{"formula": "LiCa₂FeN₂ (lithium calcium iron nitride)", "sg": "P4₂/mnm", "case": "temperature: 300, mass of: Li, mass: 100.0", "xc": "Boltzmann equation in the hybrid HSE06, with Li's mass set to 100", "mean width of the phonons, as a share of their frequency, at 300 K by the Boltzmann equation in HSE06, with one element's mass changed [%]": 1.67, "share of the lattice thermal conductivity that is tunnelling between modes at 300 K by the Boltzmann equation in HSE06, with one element's mass changed [%]": 4.90, "share of the heat-carrying phonons' scattering that is by four-phonon collisions at 300 K by the Boltzmann equation in HSE06, with one element's mass changed [%]": 7.1, "free path beyond which half of the heat is carried at 300 K by the Boltzmann equation in HSE06, with one element's mass changed [nm]": 12.2}
{"formula": "paraelectric barium monoaluminate", "xc": "DFT-HSE06", "calculated least direct gap [eV]": 5.81, "experiment": "BaAl2O4 (P63): optical gap 6.5 eV (roughly, at 10 K, by ultraviolet excitation spectroscopy, on a powder)"}
{"formula": "Co₄Be₃B (cobalt beryllium boride)", "sg": "P4/mmm", "case": "(104) facet", "xc": "DFT-PBEsol", "surface energy [J/m²]": 3.0}
{"formula": "La₂Ni₅C₃ (lanthanum nickel carbide)", "sg": "P4/mbm", "xc": "DFT-r2SCAN", "density [g/cm³]": 7.32, "energy above competing phases [meV/atom]": -45, "cohesive energy [eV/atom]": 5.72, "states at Fermi level [per eV per atom]": 0.23}
{"formula": "Nb₁₂O₂₉ (niobium oxide)", "sg": "C2/m", "xc": "DFT-HSE06", "energy of formation [eV per atom]": -2.7}
{"formula": "MgV4O9", "sg": "P4/n", "xc": "r2SCAN+U", "largest atomic moment [μB]": 0.71, "magnetisation [T]": 0.00, "lead of parallel spins over the best other order [meV per magnetic atom]": -3}
{"formula": "ordered Mg₀.₂₅Cd₀.₅Zn₀.₂₅Se", "sg": "I4̄", "xc": "r2SCAN+rVV10", "shear modulus [GPa]": 18, "Young's modulus [GPa]": 49}
{"formula": "YCu₂ScTe₄ (yttrium copper scandium telluride)", "sg": "P3m1", "case": "temperature: 300, bands: hse06, carriers: holes, doping: 19", "xc": "AMSET without the carriers' screening of phonons (r2SCAN's bands fitted to HSE06's, with spin-orbit coupling)", "mobility of holes at 300 K by AMSET [cm²/(V s)]": 169, "mobility of holes at 300 K by AMSET along the second-best axis [cm²/(V s)]": 105, "share of polar phonons in the pure crystal's scattering of holes at 300 K [%]": 97, "rate at which polar phonons scatter holes in the pure crystal at 300 K [per ps]": 35.6, "mobility with 10¹⁹ holes per cm³ at 300 K by AMSET [cm²/(V s)]": 111, "conductivity with 10¹⁹ holes per cm³ at 300 K by AMSET [S/cm]": 177}
{"formula": "Ti₄WIr₃ intermetallic", "sg": "I4/mmm", "case": "(213) facet", "xc": "DFT-r2SCAN", "surface energy [J/m²]": 2.7}
{"formula": "Ca₃Al₃N₅ (calcium aluminum nitride)", "sg": "P1̄", "xc": "DFT-r2SCAN", "density [g/cm³]": 3.11, "energy above competing phases [meV/atom]": -6, "cohesive energy [eV/atom]": 5.13}
{"formula": "mercuric chromate", "sg": "Cmcm", "case": "(021) facet, non-spin-polarized", "xc": "r2SCAN+rVV10", "surface energy [J/m²]": 0.4}
{"formula": "Ti₈C₄N₃", "sg": "C2/m", "case": "(010) facet", "xc": "DFT-r2SCAN", "surface energy [J/m²]": 1.8}
{"formula": "Mn₃Pd₅ intermetallic", "sg": "Cmmm", "case": "double counting: fixed, bands: pbesol, kelvin: 600", "xc": "PBEsol+DMFT at 600 K with a fixed double counting, paramagnetic, with an assumed rate for phonons", "paramagnet's resistivity at 600 K by DMFT [μΩ cm]": 86, "paramagnet's Seebeck coefficient at 600 K by DMFT [μV/K]": 26.5}
{"formula": "MgCdSe2", "sg": "Pmn21", "xc": "r2SCAN+rVV10", "lattice thermal conductivity in its best direction at 300 K by the Boltzmann equation in r2SCAN [W/(m K)]": 5.69}
{"formula": "Hf₂CuSi₄ (hafnium copper silicide)", "sg": "Cmcm", "xc": "r2SCAN+rVV10", "net moment [μB per atom]": 0.0}
{"formula": "Er₂CuGe₄O₁₂", "sg": "P1̄", "case": "(110) facet", "xc": "DFT-r2SCAN", "surface energy [J/m²]": 0.8}